Relaxed structures from a DFT study of Si on Li's site in LiNbO3 (R3c)

They can include metastable forms and reference structures, such as a clean host or a free molecule. Learned potentials proposed many of the starting structures, and made any amorphous part.

A periodic cell (Li15Nb16O48Si, charge +1), relaxed in DD-RSH-CAM with forces of up to 0.10 eV/Å left:
80
Lattice="-5.1376 -8.8986 0 -10.2753 0 0 -5.1376 -2.9662 -9.2559" pbc="T T T"
Si -5.14 -2.955 -8.996
Nb -15.413 -6.078 -8.659
Nb -17.871 -10.41 -8.627
Nb -12.919 -10.296 -8.586
Nb -10.288 -5.922 -8.549
O -6.591 -2.787 -7.863
O -9.484 -10.718 -7.815
O -14.904 -4.24 -7.812
O -12.23 -8.863 -7.672
O -9.286 -7.214 -7.685
O -11.911 -6.168 -7.674
O -9.671 -4.412 -7.663
O -14.434 -10.623 -7.65
O -17.443 -8.926 -7.645
O -14.419 -7.203 -7.621
O -6.795 -6.169 -7.65
O -11.85 -2.81 -7.641
Li -10.252 -8.933 -7.054
Li -12.864 -4.452 -7.071
Li -7.676 -4.493 -7.042
Li -15.43 -8.902 -6.837
Nb -7.704 -7.384 -6.259
Nb -12.835 -7.381 -6.211
Nb -10.265 -3.002 -6.205
Nb -5.105 -2.981 -6.167
O -16.002 -10.354 -5.371
O -10.917 -10.363 -5.375
O -13.855 -8.695 -5.364
O -8.752 -8.698 -5.384
O -16.365 -7.682 -5.369
O -6.125 -4.286 -5.354
O -8.634 -3.207 -5.355
O -11.232 -7.623 -5.334
O -13.449 -5.869 -5.342
O -8.321 -5.909 -5.333
O -11.263 -4.269 -5.299
O -13.765 -3.171 -5.315
Li -12.856 -10.374 -4.666
Li -17.946 -10.292 -4.677
Li -15.381 -5.983 -4.652
Li -10.235 -5.94 -4.692
Nb -15.398 -8.898 -3.934
Nb -10.267 -8.897 -3.946
Nb -7.668 -4.467 -3.909
Nb -12.81 -4.411 -3.882
O -11.891 -9.1 -3.075
O -6.766 -9.124 -3.085
O -14.775 -7.374 -3.071
O -9.264 -1.311 -3.071
O -9.648 -7.407 -3.038
O -6.692 -5.781 -3.004
O -11.818 -5.738 -3.015
O -9.306 -4.666 -3.045
O -4.159 -4.696 -3.001
O -7.083 -2.964 -3.018
O -12.181 -2.932 -2.974
O -4.091 -1.277 -3.02
Li -12.799 -7.399 -2.468
Li -7.743 -7.442 -2.514
Li -10.174 -3.003 -2.408
Li -5.13 -2.955 -2.314
Nb -10.233 -5.931 -1.713
Nb -7.715 -1.482 -1.661
Nb -5.08 -5.955 -1.61
Nb -2.581 -1.404 -1.616
O -8.361 -8.817 -0.768
O -11.408 -7.331 -0.718
O -8.594 -6.173 -0.733
O -13.781 -6.125 -0.73
O -5.74 -4.473 -0.72
O -10.98 -4.338 -0.667
O -8.824 -2.797 -0.667
O -3.537 -2.708 -0.714
O -6.124 -1.727 -0.705
O -13.886 -8.892 -0.566
O -5.893 -7.481 -0.619
O -11.148 -1.297 -0.618
Li -7.687 -4.37 -0.067
Li -5.164 -0.046 -0.062
Li -2.584 -4.418 -0.008
